According to PW91, LaSe (lanthanum monoselenide) (space group Fm3̄m) (in the LaTe lattice) (remark: without LO-TO splitting) has a highest zone-center phonon frequency of 118 cm⁻¹. At the HSE06 hybrid DFT level, CuAsBr2I2 (space group P2/m) (at 1.5 GPa) shows a computed smallest direct gap of 0.695 eV. In experiments on LiAlO2 (P41212), the volume is 10.52 Å³/atom (diffraction). According to optB88-vdW, gamma-lithium metaaluminate has a volume of 10.8 Å³ per atom. At the SevenNet-0 (machine-learned potential) level, CdCaSi₂O₆ (space group C2/c) shows a volume of 12.7 Å³ per atom. At the r2SCAN meta-GGA level, BiNiSc (space group F4̄3m) (in the ScNiSb lattice) shows a mean distance to the nearest neighbour of 2.634 Å and a mean distance from the Bi site to its 4 nearest neighbours of 2.634 Å. At the GFN1-xTB (tight binding) level, Al4PAs3 (space group Pmm2) (+3% biaxial strain in the (001) plane, other dimensions held) shows an energy relative to the unstrained cell of 16.58 meV/atom and a mean in-plane stress, positive in tension of 3.816 GPa. According to GFN1-xTB (tight binding), Ga₄MgCdO₈ (space group F4̄3m) ((001) biaxial strain, ε = -2%) has an energy relative to the unstrained cell of 2.562 meV/atom and a mean in-plane stress, positive in tension of -1.785 GPa. At the DFT-LDA level, InBPAs (space group R3m) shows an elastic constant C44 of -9.66 GPa.